Computed values

LiH in Fm-3m by PBE0 → single-crystal elastic constant C33 87.0 GPa, single-crystal elastic constant C44 51.1 GPa, single-crystal elastic constant C66 51.1 GPa; vs experiment: C44 = 45.01 GPa (single crystal, 298 K, natural Li isotopes, adiabatic)
TiMn2 in P63/mmc by MS2 → lattice parameter along the a axis 4.755 Å, c-axis lattice parameter 7.844 Å; vs experiment: a = 4.832, c = 7.93 Å (C14)
2-manganese tetraphosphide by LAK → m_spin(Mn) 0.00 μB
antifluorite Na2S in Fm-3m by rVV10 → volume per atom 23.1 Å^3/atom; vs experiment: volume = 23.39 Å³/atom (diffraction)
orthorhombic calcium bromide by DFT-PBEsol → theoretical E_gap 4.52 eV
Mn4Nb2O9 in P-3c1 by revPBE → volume per atom 12.0 Å^3/atom; vs experiment: volume = 10.96 Å³/atom (diffraction)
RbOs2O6 in Fd-3m by r2SCAN0 → volume per atom 14.1 Å^3/atom; vs experiment: volume = 14.34 Å³/atom (2 K, diffraction)
La3CuGeSe7 in P63 by r2SCANh → ΔH_f -1.70 eV atom⁻¹
antifluorite potassium monoxide by rVV10 → ΔH_f -1.24 eV atom⁻¹; vs experiment: formation enthalpy = -361 kJ/mol (298 K)
cubic dysprosium(III) oxide, with r2SCAN cell and atomic positions by r2SCAN0 (remark: 4f levels left out) → theoretical minimum direct energy gap 6.54 eV; vs experiment: band gap = 4.9 eV (optical edge)
NaCl-type potassium iodide by DFT-PBEsol (remark: of the electrons alone, at long wavelengths) → refr. index 1.72, birefringence magnitude 0.000; vs experiment: refractive index = 1.63 (infrared optical material)
hcp rhenium in P63/mmc by revPBE → speed of sound for longitudinal waves 5.35 km/s, transverse speed of sound 2.88 km/s, θ_Debye 387 K; vs experiment: longitudinal speed of sound = 5.3 km/s, transverse speed of sound = 2.89 km/s (ultrasonic), Debye temperature = 430 K (hcp)